We ran SevenNet-l3i5+D3(BJ) (machine-learned potential) on LiNO3 (lithium nitrate) in R3m and found that its formation energy per atom is -0.93 eV/atom. In experiments on LiNO3 (R-3c), the formation enthalpy is -482.9 kJ/mol (298.15 K, National Bureau of Standards evaluation of thermochemical measurements).

We ran LDA on rhombohedral lanthanum aluminate (remark: doubtful: it includes the strain energy of another functional's geometry) and found that its formation energy per atom is -3.66 eV/atom. In experiments on LaAlO3 (R-3c), the formation enthalpy is -1801.6 kJ/mol (perovskite, 298 K).

When B20 PtAl in P213 is calculated with LAK (remark: doubtful: it includes the strain energy of another functional's geometry), the formation energy per atom is -1.09 eV/atom. In the lab, it shows a formation enthalpy of -199.9 kJ/mol (quoted from the de Boer and Pretorius compilations).

We ran PBE on Al8Cd2Ni2Pr in Cmcm and found that its formation energy per atom is -0.28 eV/atom.